barium scandium phosphide Ba3ScP3 (P2_1/c)
functional: r²SCAN+rVV10
number of electrons in occupied 5p states per Ba atom: 6.0
mean energy of the filled barium 5p states measured from the valence band edge: -12.81 eV
number of electrons in occupied 3d states per Sc atom: 1.8
number of electrons in occupied 3p states per P atom: 4.7
mean energy of the filled phosphorus 3p states measured from the valence band edge: -0.90 eV

intermetallic Zr2In9 (P-3m1)
functional: r2SCAN
Drude plasma energy ħΩ_p: 4.33 eV
RMS Fermi velocity: 5.80 ×10⁵ m/s
resistivity–mean free path product (ρλ): 17.5 ×10⁻¹⁶ Ω m²
lowest Drude plasma frequency: 4.32 eV
maximum plasma energy ħω_p: 4.35 eV
figure of merit ρλ along the optimal transport axis: 16.8 ×10⁻¹⁶ Ω m²

magnesium rhodium palladium boride MgRhPd2B (P4/mmm)
functional: r2SCAN
number of electrons in occupied 4d states per Rh atom: 8.5
occupied Rh 4d band center relative to the Fermi level: -2.24 eV
number of electrons in occupied 4d states per Pd atom: 9.3
occupied Pd 4d band center relative to the Fermi level: -3.29 eV
number of electrons in occupied 2p states per B atom: 2.4
occupied B 2p band center relative to the Fermi level: -4.61 eV

intermetallic La8Ti (I4/mmm)
functional: r2SCAN
net magnetization: 0.1 μB per atom

calcium lanthanum nitride CaLaN (P3m1)
functional: r²SCAN+rVV10
PDOS(EF) of calcium 3d orbitals per eV per atom of Ca: 0.42
PDOS(EF) of lanthanum 5d orbitals per eV per atom of La: 0.98
PDOS(EF) of lanthanum 4f orbitals per eV per atom of La: 0.18
PDOS(EF) of nitrogen 2p orbitals per eV per atom of N: 0.12

C6H6AsBrO3 (P2_1/c)
functional: r²SCAN+rVV10 shifted to the HSE06 gap
static index of refraction (electronic only): 1.80
ε∞: 3.24
RI at 589 nm: 1.84
long-wavelength Δn: 0.255
birefringence at a wavelength of 589 nm: 0.288
constringence: 26

sodium selenate (Cmcm)
functional: HSE06
calculated energy band gap: 5.6 eV

scandium zirconium gallium nitride Sc2ZrGaN (P4/mmm)
functional: r2SCAN
volume-normalised absorption cross-section of a small spherical particle in water over 400–700 nm: 12 μm²/μm³
volume-normalised absorption cross-section of a small spherical particle in water over 700–1350 nm: 3.9 μm²/μm³

C15H14N2O (P21)
functional: r²SCAN+rVV10
number of electrons in occupied 2p states per N atom: 3.5
mean energy of the filled nitrogen 2p states measured from the valence band edge: -6.21 eV

Ba2Pd6SbAs (R-3m)
functional: r2SCAN
Drude plasma energy ħΩ_p: 2.74 eV
RMS Fermi velocity: 3.48 ×10⁵ m/s
resistivity–mean free path product (ρλ): 24.9 ×10⁻¹⁶ Ω m²
lowest Drude plasma frequency: 2.13 eV
maximum plasma energy ħω_p: 3.00 eV
figure of merit ρλ along the optimal transport axis: 21.5 ×10⁻¹⁶ Ω m²

C30H24MnN4O8 (P-1)
functional: r²SCAN+rVV10
elastic stiffness C44: 11.0 GPa
elastic stiffness C55: 21.0 GPa
elastic stiffness C66: 11.3 GPa
elastic stiffness C14: 1.4 GPa
elastic stiffness C15: 9.0 GPa
elastic stiffness C16: -12.3 GPa

trigonal iron thiogallate
functional: r²SCAN+rVV10
in-plane (ab) hole effective mass: 5.3 mₑ
hole mass parallel to the c-axis: 9.4 mₑ

C22H15ClN2 (P-1)
functional: r²SCAN+rVV10
E_form: 0.0 eV/atom

sodium indium actinium fluoride Na2InAcF8 (P2/m)
functional: r2SCAN
E_form: -3.4 eV/atom

intermetallic Zr2NiRuBi2 (I-42d)
functional: r2SCAN
electron effective mass mn* (density of states): 1.1 mₑ
effective density of states in the conduction band at 300 K: 3e+19 per cm³
energy separation to the next conduction band: 0.00 eV
hole effective mass: 0.65 mₑ
hole DOS effective mass: 0.60 mₑ
effective density of states in the valence band at 300 K: 1.2e+19 per cm³

BiCuP2Se6 (P-31c)
functional: HSE06
calculated energy band gap: 1.7 eV
experiment: band gap 1.2 eV (powder, 295 K, diffuse reflectance)

intermetallic MgInSnBi (P4mm)
functional: r²SCAN+rVV10
E_form: 0.0 eV/atom

nickel cobalt vanadium oxide NiCoV4O12 (P1)
functional: r²SCAN+U
Co quadrupolar coupling magnitude: 88.2 MHz
highest Co NQR frequency: 18.8 MHz

intermetallic Pd5Au6Bi (Immm)
functional: r2SCAN
CIELAB lightness L*: 82
CIE 1976 a* coordinate: 1
CIE b*: 6
C*: 6

rubidium sodium vanadium chloride Rb3NaV2Cl9 (C2/m)
functional: r²SCAN+U+rVV10
cell volume per atom: 25 Å³ per atom

SrCuSbTe3 (P21/m)
functional: r²SCAN+rVV10
principal component of the electric field gradient at the strontium site: 1.91 ×10²¹ V/m²
ηQ(Sr): 0.76
Sr quadrupolar coupling magnitude: 14.1 MHz
highest Sr NQR frequency: 2.23 MHz
principal component of the electric field gradient at the copper site: 2.51 ×10²¹ V/m²
ηQ(Cu): 0.21

radium lead fluoride Ra4PbF10 (R-3m)
functional: r²SCAN with spin–orbit coupling
spin splitting of the valence band: 0.00 meV
VB spin-splitting coefficient α: 0.00 eV Å
conduction-band spin splitting Δc: 0.00 meV
conduction-band spin-splitting coefficient α: 0.00 eV Å

calcium ytterbium oxide CaYb2O4 (Pnma)
functional: r2SCAN
b-axis hole mass mh,b: 1.8 mₑ
hole mass parallel to the c-axis: 6.6 mₑ
hole effective mass along a: 15 mₑ

Ca2GeSe3 (Immm)
functional: r²SCAN+rVV10
electron effective mass mn* (density of states): 1.0 mₑ
effective density of states in the conduction band at 300 K: 2.5e+19 per cm³
energy separation to the next conduction band: 1.61 eV
hole effective mass: 0.41 mₑ
hole DOS effective mass: 2.8 mₑ
effective density of states in the valence band at 300 K: 1.2e+20 per cm³